compound	space group	method	remark	result	lab value
B20 AuBe	-	r²SCAN	-	energy of formation -0.13 eV/atom	-
HgB2O3	P-1, no. 2	r2SCAN+rVV10	-	density 5.66 g/cm³; cohesive energy 5.72 eV/atom; states at Fermi level 0.104 per eV per atom	-
Rb2KYF6	R-3, no. 148	r²SCAN	-	calculated band gap 7.25 eV	-
U2Mn3FeGe4	C2, no. 5	r²SCAN	-	energy of formation -0.36 eV/atom	-
GdRh2S	P4mm, no. 99	r²SCAN	-	largest atomic moment 7.03 μB; magnetisation 1.16 T; size of the spin polarisation at Fermi level 4 %; lead of parallel spins over the best other order 2 meV per magnetic atom	-
ZnB2C2	Pnnm, no. 58	r²SCAN	-	volume 9.2 Å³/atom	-
K3BiCl6	P42/m	r2SCAN+rVV10	-	calculated band gap 4.16 eV	-
ordered MgAl2Te1.5S2.5	P1, no. 1	r²SCAN	-	net moment 0.00 μB/atom	-
LiMn2Cl6	C2/c	r2SCAN+U	-	energy of formation -1.52 eV/atom	-
Ca2AuBi	P21/m	r2SCAN+rVV10	-	volume 28.0 Å³/atom	-
KAg(CO3)F	Pmc21	GGA-PBEsol	-	volume 14.6 Å³/atom	-
Mn2Ni4AlGe	P4/mmm, no. 123	r²SCAN	-	density 7.70 g/cm³; energy above competing phases 11 meV/atom; cohesive energy 4.46 eV/atom; states at Fermi level 0.60 per eV per atom	-
LiAuF6	R-3, no. 148	r²SCAN	-	bulk modulus 25 GPa	-
Zr2AgIn	P4/mmm, no. 123	r²SCAN	-	density 8.08 g/cm³; energy above competing phases 54 meV/atom; cohesive energy 4.39 eV/atom; states at Fermi level 0.78 per eV per atom	-
beta-Cu2HgI4	-	HSEsol	-	net moment 0.00 μB/atom	-
NaYbW2O8	I-4	r²SCAN	the magnetic order is undecided	largest atomic moment 0.94 μB; magnetisation 0.08 T; lead of parallel spins over the best other order 0.0 meV per magnetic atom	-
ordered SrHf0.5Ti0.5O3	Fm-3m, no. 225	r2SCANh	-	net moment 0.00 μB/atom	-
CsReO2F4	Cm, no. 8	DD-r2SCANH with spin-orbit coupling	-	excess of the least direct gap over the band gap by DD-r2SCANH 0.02 eV	-
Hf2Rh5AlB2	P4/mbm, no. 127	GGA-PBE	-	density 11.30 g/cm³; energy above competing phases 52 meV/atom; cohesive energy 6.62 eV/atom; states at Fermi level 0.41 per eV per atom	-
AgAlO2	P63/mmc, no. 194	r2SCAN+rVV10	-	net moment 0.00 μB/atom	-
Li3NiCoO5	P-1	r2SCAN+U	-	density 4.56 g/cm³; energy above competing phases 30 meV/atom	-
post-perovskite NaNiF3	-	r2SCAN+rVV10	-	volume 10.8 Å³/atom	volume 11.26 Å³/atom (293 K, diffraction)
IrPtCu2Zn4	P4/mmm, no. 123	r²SCAN	-	net moment 0.00 μB/atom	-
LiAg2SO4	I4/mmm, no. 139	r2SCAN+D4	-	calculated band gap 2.73 eV	-